Dion–Jacobson CsBa₂Nb₃O₁₀
functional: HSE06
calculated bandgap: 2.77 eV
observed: band gap 3.25 eV (powder, diffuse reflectance)

C₂₂H₁₄Cl₂F₄N₆O₂Zn (C2, #5)
functional: HSE06
calculated bandgap: 3.30 eV

I1 Li1 O6 Sr2 (Fm3̄m, #225)
functional: HSE06
calculated bandgap: 4.49 eV

C₁₅H₁₁N₃O₄S (P2₁, #4)
functional: HSE06
calculated bandgap: 2.31 eV

La3Au2N (C2/c)
functional: r2SCAN
calculated bandgap: 0.00 eV

N2 Na1 Nb1 (R3̄m, #166)
functional: r2SCAN
calculated bandgap: 1.32 eV

C₁₂H₂₈O₄P₂PtS₄ (P1̄, #2)
functional: r2SCAN+rVV10
calculated bandgap: 2.71 eV

Ba1 Ga1 Ge1 N1 Sr1 (P2₁/m, #11)
functional: HSE06
calculated bandgap: 0.36 eV

C20H32MnN6O12 (P-1)
functional: HSE06
calculated bandgap: 3.51 eV

Au1 Ba1 F1 (Cmcm, #63)
functional: HSE06
calculated bandgap: 0.00 eV

Cs1 F6 Mg1 Zn1 (Imma, #74)
functional: r2SCAN
calculated bandgap: 0.00 eV

C19H16N2OS (P1)
functional: HSE06
calculated bandgap: 2.82 eV

Co1 Ga4 Ge2 Y2 (I4/mmm, #139)
functional: r2SCAN
calculated bandgap: 0.00 eV

Sb1 Te3 Ti3 (P6₃/m, #176)
functional: HSE06
calculated bandgap: 0.00 eV

Ag1 Cu3 O12 Pd4 (Im3̄, #204)
functional: HSE06
calculated bandgap: 0.00 eV

La1 Sc5 (R32, #155)
functional: r2SCAN
calculated bandgap: 0.00 eV

Ca5 Pu1 Te6 (C2/m, #12)
functional: HSE06
calculated bandgap: 0.24 eV

As4 F13 Rb1 (I4̄, #82)
functional: HSE06
calculated bandgap: 6.93 eV

orthorhombic YF₃ (Pnma, #62)
functional: HSE06
calculated bandgap: 10.26 eV

Br6 Ca1 Li1 U1 (P3̄1c, #163)
functional: HSE06
calculated bandgap: 3.17 eV

Zn4 Zr1 (Fm3̄m, #225)
functional: r2SCAN
calculated bandgap: 0.00 eV

Ga1 La3 Mn1 Se7 (P6₃, #173)
functional: HSE06
calculated bandgap: 2.63 eV

RbCdVF6 (Imma)
functional: HSE06
calculated bandgap: 3.63 eV

C₇H₅Cl₂O₂Re (P2₁/m, #11)
functional: r2SCAN+rVV10
calculated bandgap: 2.02 eV

La2 Pt3 (Fdd2, #43)
functional: r2SCAN
calculated bandgap: 0.00 eV

Br6 Cd1 K1 La1 (P3̄1c, #163)
functional: r2SCAN+rVV10
calculated bandgap: 4.06 eV

Tb2Ti3Ge4 (Pnma)
functional: r2SCAN
remark: 4f levels left out
calculated bandgap: 0.00 eV

Rb3TbHo2Se6 (C2/m)
functional: HSE06
remark: 4f levels left out
calculated bandgap: 2.71 eV

InGaO2 (R-3m)
functional: HSE06
calculated bandgap: 0.00 eV

Cr4 Cu3 In2 Se12 (C2/m, #12)
functional: r2SCAN
calculated bandgap: 0.00 eV

Zn2Sn2AsP3 (C2)
functional: GW (G0W0 from r2SCAN)
calculated bandgap: 1.40 eV

Ba1 Cd1 F6 Ni1 (P3̄1c, #163)
functional: HSE06
calculated bandgap: 5.55 eV